First-principles data

Within SevenNet-0+D3(BJ) (machine-learned potential), antimony trisulfide (Sb2S3) in C2/m is found to have a formation enthalpy of -0.4 eV atom⁻¹. Experiment gives Sb2S3 (Pnma) a formation enthalpy of -141.8 kJ/mol (298 K).
Within PBE+D3(BJ), a two-dimensional (2D) nanosheet of Bi3Se4 in R-3m (2 layers) is found to have a DOS within ~0.2 eV of EF of 0.360 states/eV per atom.
The (001) surface of ZnAl2 in Immm (16.9 Å film) was studied in MACE-MPA-0 (machine-learned potential), where its surface energy equals 0.8 J/m².
Within HSE06@PBE, the (11-20) surface of KBiS2 in R-3m (6.2 Å film) is found to have a computed bandgap of 1.4 eV. Experiment gives KBiS2 (R-3m) an optical gap of 1.55 eV (at room temperature, by diffuse reflectance, on a powder).
B6P5N in P31m was studied in PBE, where its hole effective mass (harmonic mean over directions) equals 0.385 mₑ.
Within r²SCAN, ordered Cd0.5Zn0.5Al2O4 in F-43m is found to have a cell parameter a of 8.244 Å.
A (100) film of CsNa2BO3 (about 9 Å thick, with Se for the outermost O) was studied in PBE0@PBE, where its computed bandgap equals 3.4 eV.
a (001)-oriented MnLaSi2 surface in Cmcm (4.0 Å film) was studied in PBEsol, where its average nearest-neighbor distance equals 2.543 Å, its z_max − z_min of the slab's atomic positions equals 2.129 Å and its separation of the closest pair of atoms equals 2.372 Å.
Within PBE, a (010)-oriented AlGa2As3 surface in Imm2 (6.1 Å film) is found to have an E_vac − E_VBM of 5.2 eV.
Within HSE06@PBE, Bi2SSeTe in R3m is found to have a computed direct band gap of 0.368 eV.
Within PBE, a (110)-oriented AlCuCoTi surface in P4mm (7.9 Å film) is found to have a DOS within ~0.2 eV of EF of 0.715 states/eV per atom.
A two-dimensional (2D) nanosheet of 2H-lead iodide in P-3m1 (2 layers) was studied in CHGNet 0.3.0+D3(BJ) (machine-learned potential), where its cleavage energy Ecl equals 0.2 J/m².